Computed values

crystal; symmetry; functional; formation enthalpy [eV atom⁻¹]; experimental value
Zr2Co; I4/mcm; vdW-DF3-opt2; -0.30; formation enthalpy = -79.19 kJ/mol, or -0.2736 eV/atom (298 K, direct synthesis calorimetry)
tetragonal KCuF3; I4/mcm; MS2; -2.14; -